DFT results

PBEsol gives Fr₂AsOF₅ [#107] (remark: doubtful: the cell isn't fully relaxed; without LO-TO splitting) a highest optical phonon frequency at Γ of 853 cm^-1.
PBEsol predicts that La2Ag2Cu [C2/m] (remark: without LO-TO splitting) has a highest optical phonon frequency at Γ of 175 cm^-1.
WC gives Rb₂LiCrH₆ [#164] (remark: without LO-TO splitting) a highest optical phonon frequency at Γ of 1505 cm^-1.
PBEsol gives Co7Ni2 [P-31m] (remark: without LO-TO splitting) a highest optical phonon frequency at Γ of 282 cm^-1.
PET-OMat-S (machine-learned potential) gives WAs [#109] (remark: without LO-TO splitting) a highest optical phonon frequency at Γ of 267 cm^-1.
PET-MAD-S 1.6 (machine-learned potential) predicts that RbKGeF₆ [#149] (remark: without LO-TO splitting) has a highest optical phonon frequency at Γ of 589 cm^-1.
SevenNet-l3i5 (machine-learned potential) gives Heusler InMnAu₂ (remark: without LO-TO splitting) a highest optical phonon frequency at Γ of 115 cm^-1.
PET-OMat-S (machine-learned potential) predicts that PtAu2AgIn2 [R3m] (remark: without LO-TO splitting) has a highest optical phonon frequency at Γ of 144 cm^-1.
HSE06 gives Cd4AgAl3 [P4/mmm] (remark: without LO-TO splitting) a highest optical phonon frequency at Γ of 206 cm^-1.
SevenNet-0 (machine-learned potential) gives LaEuAg2Cu2Ge4 [C222] (remark: without LO-TO splitting) a highest optical phonon frequency at Γ of 226 cm^-1.
SevenNet-l3i5 (machine-learned potential) predicts that Sr4Al2C [I41/amd] (remark: without LO-TO splitting) has a highest optical phonon frequency at Γ of 395 cm^-1.
PET-OMat-S (machine-learned potential) gives In₆Al₂N₃As₅ [#160] (remark: without LO-TO splitting) a highest optical phonon frequency at Γ of 670 cm^-1.
PBEsol predicts that InAlPAs [#25] (uniaxial [001] strain of -1.5%) (remark: without LO-TO splitting) has a highest optical phonon frequency at Γ of 402 cm^-1.
r²SCAN gives PuRh₃ [#221] (+2.4% isotropic strain within the (111) plane) (remark: without LO-TO splitting) a highest optical phonon frequency at Γ of 178 cm^-1.
PBEsol predicts that SrCoF₆ [#166] (remark: doubtful; without LO-TO splitting) has a highest optical phonon frequency at Γ of 614 cm^-1.
r²SCAN predicts that Np [P4/nmm] (+2.4% biaxial strain in the (001) plane) (remark: without LO-TO splitting) has a highest optical phonon frequency at Γ of 132 cm^-1.
MACE-MPA-0+D3(BJ) (machine-learned potential) predicts that ordered SnTe₀.₂₅S₁.₇₅ [#156] ((0001)-plane biaxial strain: +3%, cell clamped out of plane) (remark: without LO-TO splitting) has a highest optical phonon frequency at Γ of 288 cm^-1.
PET-OMat-S (machine-learned potential) gives ScInAl₂N₄ [#156] (remark: without LO-TO splitting) a highest optical phonon frequency at Γ of 774 cm^-1.
r²SCAN+rVV10 gives C₁₀HgMn₂O₁₀ [#2] (+3% isotropic strain within the (010) plane) (remark: without LO-TO splitting) a highest optical phonon frequency at Γ of 2129 cm^-1.
rigid-ion Morse (force field) predicts that Ca₃SiO₅ [#140] (remark: without LO-TO splitting) has a highest optical phonon frequency at Γ of 949 cm^-1.
MACE-MPA-0 (machine-learned potential) predicts that MoIrAu [P21/m] (remark: without LO-TO splitting) has a highest optical phonon frequency at Γ of 172 cm^-1.
HSE06 gives Sr₅Ag [#123] (remark: without LO-TO splitting) a highest optical phonon frequency at Γ of 105 cm^-1.
HSE06 predicts that ZrAu₆Al [#123] (remark: without LO-TO splitting) has a highest optical phonon frequency at Γ of 184 cm^-1.
MACE-MPA-0 (machine-learned potential) gives Sc2TiLaO6 [R3] (remark: without LO-TO splitting) a highest optical phonon frequency at Γ of 576 cm^-1.
PBEsol predicts that Ca₂Co₃Cd [#166] (remark: without LO-TO splitting) has a highest optical phonon frequency at Γ of 231 cm^-1.
r²SCAN predicts that YAuZn2Ge [I4mm] (remark: without LO-TO splitting) has a highest optical phonon frequency at Γ of 225 cm^-1.
PET-OMat-S (machine-learned potential) predicts that Zn₃STe₂ [#1] (remark: without LO-TO splitting) has a highest optical phonon frequency at Γ of 280 cm^-1.
PET-OMat-S (machine-learned potential) gives BaPtSn [#198] (remark: without LO-TO splitting) a highest optical phonon frequency at Γ of 186 cm^-1.
PET-OMat-S (machine-learned potential) predicts that LaW₂SiGeC [#99] (remark: without LO-TO splitting) has a highest optical phonon frequency at Γ of 562 cm^-1.
PBEsol gives Ti2Fe2Rh2GaAl [P-4m2] (remark: without LO-TO splitting) a highest optical phonon frequency at Γ of 389 cm^-1.
PET-OMAD-S (machine-learned potential) predicts that Hf₃VN [#12] (remark: without LO-TO splitting) has a highest optical phonon frequency at Γ of 657 cm^-1.
HSE06+D3 predicts that CO2 [P42/mnm] (at 1 GPa) (remark: without LO-TO splitting) has a highest optical phonon frequency at Γ of 2434 cm^-1. Experiment gives CO2 (alpha-CO2 (cubic), Pa-3) a highest zone-centre phonon of 2344 cm⁻¹ (film, 65 K, infrared transmission spectroscopy).